DFT-PBEsol predicts that GaAlN₂ (P3m1) (uniaxial [0001] strain of +3%) has a length of lattice vector a of 3.130 Å, a cell length c of 5.248 Å, a density of 4.652 g cm⁻³, an average nearest-neighbor distance ⟨d_NN⟩ of 1.922 Å, a minimum first-shell coordination distance d_min of N of 1.910 Å and a first-shell N bond distance (max.) of 1.992 Å.
DFT-PBEsol gives cadmium metaarsenate (P3̄1m) (biaxially strained by -0.75% in the (0001) plane) a length of lattice vector a of 4.843 Å, a cell length c of 4.922 Å, a density of 5.949 g cm⁻³, an average nearest-neighbor distance ⟨d_NN⟩ of 1.896 Å, a minimum first-shell coordination distance d_min of O of 1.844 Å and a first-shell O bond distance (max.) of 1.844 Å. Experiment gives unstrained CdAs2O6 (PbSb2O6 type, P-31m) a = 4.83, c = 4.87 Å.
DFT-PBE gives Mn2FeNi (P2/m) (-0.8% biaxial strain in the (001) plane) (remark: doubtful) a length of lattice vector a of 4.333 Å, a unit-cell parameter b of 2.505 Å, a cell length c of 4.383 Å, a density of 8.330 g cm⁻³, an average nearest-neighbor distance ⟨d_NN⟩ of 2.502 Å and a minimum first-shell coordination distance d_min of Ni of 2.502 Å.
DFT-PBE gives L12 PtFe3 (Pm-3m) a length of lattice vector a of 3.746 Å, a density of 11.46 g cm⁻³ and an average nearest-neighbor distance ⟨d_NN⟩ of 2.649 Å. Experiment gives it a = 3.727 Å (Cu3Au type (L1_2)).
DFT-PBEsol predicts that TaMoCo₆ (P6̄m2) has a length of lattice vector a of 5.069 Å, a cell length c of 4.061 Å, a density of 11.58 g cm⁻³, an average nearest-neighbor distance ⟨d_NN⟩ of 2.454 Å, a minimum first-shell coordination distance d_min of Ta of 2.535 Å and a first-shell Ta bond distance (max.) of 2.550 Å.
DFT-PBEsol gives Zn₂SeTe (Pm) a length of lattice vector a of 7.148 Å, a unit-cell parameter b of 4.142 Å, a cell length c of 10.12 Å, a density of 5.609 g cm⁻³ and an average nearest-neighbor distance ⟨d_NN⟩ of 2.502 Å.
DFT-PBE predicts that Ga₃AsSb₂ (Imm2) (uniaxial [010] strain of +1%) has a length of lattice vector a of 4.293 Å, a unit-cell parameter b of 12.99 Å, a cell length c of 6.026 Å, a density of 5.213 g cm⁻³, an average nearest-neighbor distance ⟨d_NN⟩ of 2.568 Å and a minimum first-shell coordination distance d_min of Ga of 2.506 Å.
DFT-PBEsol predicts that cubic STO (4 GPa) has a length of lattice vector a of 3.869 Å, a density of 5.260 g cm⁻³, an average nearest-neighbor distance ⟨d_NN⟩ of 2.095 Å, a minimum first-shell coordination distance d_min of Ti of 1.935 Å, a first-shell Ti bond distance (max.) of 1.935 Å and a volume change of -2.040 %. Experiment gives SrTiO3 (cubic perovskite, Pm-3m) at ambient pressure a = 3.904 Å (300 K, X-ray diffraction). Experiment gives SrTiO3 (isometric, Pm-3m) at ambient pressure a density of 5.13 g/cm³ (single crystal).
DFT-PBE predicts that MoMn₃O₈ (P2/m) (biaxially strained by +1% in the (001) plane) has a length of lattice vector a of 4.594 Å, a unit-cell parameter b of 2.898 Å, a cell length c of 9.003 Å, a density of 5.386 g cm⁻³, an average nearest-neighbor distance ⟨d_NN⟩ of 1.913 Å and a minimum first-shell coordination distance d_min of Mn of 1.882 Å.
DFT-PBEsol predicts that HfZrTiN3 (P3m1) has a length of lattice vector a of 3.136 Å, a cell length c of 7.639 Å, a density of 9.177 g cm⁻³, an average nearest-neighbor distance ⟨d_NN⟩ of 2.191 Å, a minimum first-shell coordination distance d_min of Hf of 2.213 Å and a first-shell Hf bond distance (max.) of 2.219 Å.
DFT-PBE predicts that Sm₃FeGaS₇ (P6₃) has a length of lattice vector a of 9.797 Å and a cell length c of 6.183 Å. In the lab, it shows a = 9.747 Å (powder XRD).
PBE+D3(BJ) predicts that indium monosulfide (C2/m) (biaxially strained by +0.5% in the (001) plane) has a length of lattice vector a of 11.75 Å, a unit-cell parameter b of 3.993 Å, a cell length c of 4.194 Å, a density of 5.309 g cm⁻³, an average nearest-neighbor distance ⟨d_NN⟩ of 2.554 Å and a minimum first-shell coordination distance d_min of In of 2.554 Å. In the lab, unstrained InS (Pnnm) shows a density of 5.18 g/cm³.
DFT-PBE gives Ga₂Al₃P₃As₂ (R3m) (uniaxial [0001] strain of +0.75%) a length of lattice vector a of 3.953 Å, a cell length c of 48.85 Å, a density of 3.491 g cm⁻³, an average nearest-neighbor distance ⟨d_NN⟩ of 2.414 Å, a minimum first-shell coordination distance d_min of As of 2.445 Å and a first-shell As bond distance (max.) of 2.496 Å.
DFT-PBE gives tetragonal zirconium dioxide a length of lattice vector a of 3.623 Å, a cell length c of 5.280 Å, a density of 5.905 g cm⁻³ and an average nearest-neighbor distance ⟨d_NN⟩ of 2.080 Å. In the lab, it shows a = 5.11 Å (tetragonal, face-centred fluorite-type cell) and a density of 6.1 g/cm³ (tetragonal, high-temperature form).
DFT-PBE gives Ba2LaTaO6 (R-3) (+4.5% biaxial strain in the (0001) plane) a length of lattice vector a of 6.465 Å, a cell length c of 14.40 Å, a density of 6.600 g cm⁻³, an average nearest-neighbor distance ⟨d_NN⟩ of 2.245 Å, a minimum first-shell coordination distance d_min of Ta of 2.041 Å and a first-shell Ta bond distance (max.) of 2.041 Å.
DFT-PBEsol predicts that stannite Cu₂ZnGeTe₄ (uniaxial [001] strain of +3%) has a length of lattice vector a of 5.925 Å, a cell length c of 12.21 Å, a density of 6.009 g cm⁻³, an average nearest-neighbor distance ⟨d_NN⟩ of 2.564 Å, a minimum first-shell coordination distance d_min of Te of 2.535 Å and a first-shell Te bond distance (max.) of 2.653 Å. In the lab, unstrained Cu2ZnGeTe4 (I-42m) shows a = 5.954 Å (reported as stannite, Cu/Zn disorder likely, X-ray diffraction). In the lab, unstrained Cu2ZnGeTe4 (stannite, I-42m) shows a density of 6.067 g/cm³ (300 K, X-ray).
DFT-PBE gives LiCo₂O₄ (P2/m) (uniaxial [010] strain of +1.5%) a length of lattice vector a of 4.842 Å, a unit-cell parameter b of 2.872 Å, a cell length c of 5.106 Å, a density of 4.674 g cm⁻³, an average nearest-neighbor distance ⟨d_NN⟩ of 1.928 Å and a minimum first-shell coordination distance d_min of O of 1.888 Å. Experiment gives LiCo2O4 (P2/m) a = 4.865, b = 2.809, c = 5.063 Å (powder, diffraction, on the paper's own axes).
DFT-PBEsol gives AuNi2 (I4/mmm) (spins ferromagnetic) a length of lattice vector a of 2.971 Å, a cell length c of 8.567 Å, a density of 13.80 g cm⁻³ and an average nearest-neighbor distance ⟨d_NN⟩ of 2.473 Å.
DFT-PBE predicts that breathing pyrochlore CuGaCr₄S₈ (uniaxial [111] strain of +2%) has a length of lattice vector a of 10.01 Å, a density of 3.965 g cm⁻³, an average nearest-neighbor distance ⟨d_NN⟩ of 2.341 Å, a minimum first-shell coordination distance d_min of Cr of 2.374 Å and a first-shell Cr bond distance (max.) of 2.451 Å. In experiments on unstrained CuGaCr4S8 (A-site-ordered spinel (breathing pyrochlore), F-43m), a = 9.92 Å (300 K, synchrotron powder XRD).
DFT-PBE gives Mg₄GeSiO₈ (P3m1) a length of lattice vector a of 6.037 Å, a cell length c of 4.906 Å, a density of 3.495 g cm⁻³, an average nearest-neighbor distance ⟨d_NN⟩ of 1.822 Å, a minimum first-shell coordination distance d_min of Mg of 2.043 Å and a first-shell Mg bond distance (max.) of 2.279 Å.
DFT-PBE predicts that zinc pyroarsenate (C2/m) (biaxially strained by +1.5% in the (100) plane) has a length of lattice vector a of 6.663 Å, a unit-cell parameter b of 8.741 Å, a cell length c of 4.948 Å, a density of 4.679 g cm⁻³, an average nearest-neighbor distance ⟨d_NN⟩ of 1.783 Å and a minimum first-shell coordination distance d_min of O of 1.715 Å.
DFT (LDA) predicts that Li2TaNbO6 (C2) has a length of lattice vector a of 4.992 Å, a unit-cell parameter b of 9.522 Å, a cell length c of 4.932 Å, a density of 5.587 g cm⁻³ and an average nearest-neighbor distance ⟨d_NN⟩ of 1.970 Å.
DFT-PBEsol gives B2 CuZr a length of lattice vector a of 3.227 Å, a density of 7.650 g cm⁻³, an average nearest-neighbor distance ⟨d_NN⟩ of 2.794 Å, a minimum first-shell coordination distance d_min of Cu of 2.794 Å and a first-shell Cu bond distance (max.) of 2.794 Å. In experiments on it, a = 3.262 Å (experimental value quoted from Pearson's handbook). In experiments on CuZr (amorphous), the density is 7.3 g/cm³.
DFT-PBEsol predicts that Cd₂SeTe (P4̄m2) (biaxially strained by -1.6% in the (001) plane) has a length of lattice vector a of 4.387 Å, a cell length c of 6.409 Å, a density of 5.808 g cm⁻³, an average nearest-neighbor distance ⟨d_NN⟩ of 2.686 Å, a minimum first-shell coordination distance d_min of Se of 2.654 Å and a first-shell Se bond distance (max.) of 2.654 Å.
DFT-PBE gives RuCoNi₂ (Cc) (uniaxial [100] strain of -2.4%) a length of lattice vector a of 4.995 Å, a unit-cell parameter b of 8.961 Å, a cell length c of 4.804 Å, a density of 9.940 g cm⁻³, an average nearest-neighbor distance ⟨d_NN⟩ of 2.485 Å and a minimum first-shell coordination distance d_min of Co of 2.475 Å.
DFT-PBEsol predicts that GeSi₂O₆ (C222) (uniaxial [001] strain of -2.25%) has a length of lattice vector a of 5.185 Å, a unit-cell parameter b of 9.147 Å, a cell length c of 5.539 Å, a density of 2.842 g cm⁻³, an average nearest-neighbor distance ⟨d_NN⟩ of 1.629 Å and a minimum first-shell coordination distance d_min of Si of 1.613 Å.
DFT-PBE gives InNbS₄ (Cmmm) (6 GPa) a length of lattice vector a of 8.270 Å, a unit-cell parameter b of 8.597 Å, a cell length c of 3.587 Å, a density of 4.375 g cm⁻³, an average nearest-neighbor distance ⟨d_NN⟩ of 2.428 Å and a minimum first-shell coordination distance d_min of In of 2.492 Å.
DFT-PBEsol predicts that Y₂Sc₄InN₇ (I4mm) has a length of lattice vector a of 3.271 Å, a cell length c of 32.38 Å, a density of 5.470 g cm⁻³ and an average nearest-neighbor distance ⟨d_NN⟩ of 2.220 Å.
rev-vdW-DF2 gives Sc₂Ge₂Te₅ (P3̄m1) a length of lattice vector a of 4.169 Å, a cell length c of 17.06 Å, a density of 5.646 g cm⁻³ and an average nearest-neighbor distance ⟨d_NN⟩ of 2.917 Å.
DFT-PBE gives tetragonal perovskite potassium niobium oxide a length of lattice vector a of 3.994 Å, a density of 4.453 g cm⁻³ and an average nearest-neighbor distance ⟨d_NN⟩ of 2.099 Å. In the lab, it shows a = 3.997 Å (tetragonal perovskite). In the lab, KNbO3 (orthorhombic, Amm2) shows a density of 4.621 g/cm³ (single crystal).
PBE+U gives Li₅Mn₃P₄O₁₆ (Pm) a length of lattice vector a of 4.769 Å, a unit-cell parameter b of 5.997 Å, a cell length c of 10.55 Å and a β (conventional cell) of 90.90 deg.
DFT-PBE predicts that AlB₃N₄ (P4̄3m) (uniaxial [111] strain of +3%) has a length of lattice vector a of 3.868 Å, a density of 3.315 g cm⁻³, an average nearest-neighbor distance ⟨d_NN⟩ of 1.643 Å, a minimum first-shell coordination distance d_min of Al of 1.792 Å, a first-shell Al bond distance (max.) of 1.813 Å and a mean ε_trans of -0.408 %.